At the PBEsol level, tetragonal Ca2InBi5 (I4/mmm) shows an a-axis length of 6.927 Å, a lattice constant c of 9.713 Å, a density of 8.835 g/cm³ and an average nearest-neighbor distance ⟨dNN⟩ of 3.449 Å.
According to r2SCAN, tetragonal TaNbCo4Mo2 (P-4m2) has an a-axis length of 4.227 Å, a lattice constant c of 5.974 Å, a density of 10.91 g/cm³, an average nearest-neighbor distance ⟨dNN⟩ of 2.580 Å, a minimum first-shell distance around Ta of 2.583 Å and a distance from Ta to its farthest first-shell neighbor of 2.598 Å.
According to r2SCAN, orthorhombic Ta3W2Mo3 (Pmmm) ((001) biaxial strain, ε = -1%) has an a-axis length of 4.480 Å, a b-axis lattice constant of 4.500 Å, a lattice constant c of 6.474 Å, a density of 15.25 g/cm³, an average nearest-neighbor distance ⟨dNN⟩ of 2.758 Å and a minimum first-shell distance around Mo of 2.750 Å.
When USi2 (P6/mmm) is measured, a = 4.028, c = 3.852 Å (X-ray diffraction) and the density is 9.25 g/cm³ (β, hexagonal, X-ray density). According to PBEsol, hexagonal USi2 has an a-axis length of 3.999 Å, a lattice constant c of 3.756 Å, a density of 9.393 g/cm³, an average nearest-neighbor distance ⟨dNN⟩ of 2.531 Å, a minimum first-shell distance around U of 2.976 Å and a distance from U to its farthest first-shell neighbor of 2.976 Å.
At the r2SCAN level, Sr3Au6Zn3AlGa2 (F222) (-1% biaxial strain in the (010) plane) shows an a-axis length of 6.124 Å, a b-axis lattice constant of 11.49 Å, a lattice constant c of 18.26 Å, a density of 9.343 g/cm³, an average nearest-neighbor distance ⟨dNN⟩ of 2.745 Å and a minimum first-shell distance around Zn of 2.600 Å.
According to r2SCAN, orthorhombic AgRhGeS4 (Imma) has an a-axis length of 7.198 Å, a b-axis lattice constant of 7.268 Å, a lattice constant c of 10.05 Å, a density of 5.200 g/cm³ and an average nearest-neighbor distance ⟨dNN⟩ of 2.390 Å.
At the PBEsol level, orthorhombic CoPdNi (Imm2) shows an a-axis length of 2.590 Å, a b-axis lattice constant of 3.538 Å, a lattice constant c of 7.799 Å, a density of 10.41 g/cm³, an average nearest-neighbor distance ⟨dNN⟩ of 2.502 Å and a minimum first-shell distance around Co of 2.487 Å.
According to r2SCAN, monoclinic ordered In0.6Ga0.4As (C2) ((100) biaxial strain, ε = -1.2%) has an a-axis length of 13.17 Å, a b-axis lattice constant of 5.863 Å, a lattice constant c of 9.238 Å, a density of 5.548 g/cm³, an average nearest-neighbor distance ⟨dNN⟩ of 2.501 Å and a minimum first-shell distance around As of 2.444 Å.
According to r2SCAN, tetragonal Au8In (I4/mmm) (uniaxial strain ε = -0.75% along [110]) has an a-axis length of 8.757 Å, a lattice constant c of 4.209 Å, a density of 17.40 g/cm³, an average nearest-neighbor distance ⟨dNN⟩ of 2.918 Å, a minimum first-shell distance around In of 2.920 Å and a distance from In to its farthest first-shell neighbor of 2.957 Å.
According to PBEsol, tetragonal Fe2InSi (P4/mmm) (spin-paired calculation) has an a-axis length of 2.829 Å, a lattice constant c of 6.244 Å, a density of 8.460 g/cm³ and an average nearest-neighbor distance ⟨dNN⟩ of 2.460 Å.
According to r2SCAN, trigonal La3BiSe2 (P-3m1) ((0001) biaxial strain, ε = +1%) has an a-axis length of 4.502 Å, a lattice constant c of 10.72 Å, a density of 6.914 g/cm³, an average nearest-neighbor distance ⟨dNN⟩ of 3.129 Å, a minimum first-shell distance around Bi of 3.264 Å and a distance from Bi to its farthest first-shell neighbor of 3.264 Å.
According to r2SCAN, orthorhombic In3Ga2As3Sb2 (Imm2) has an a-axis length of 4.322 Å, a b-axis lattice constant of 4.339 Å, a lattice constant c of 30.56 Å, a density of 5.518 g/cm³ and an average nearest-neighbor distance ⟨dNN⟩ of 2.615 Å.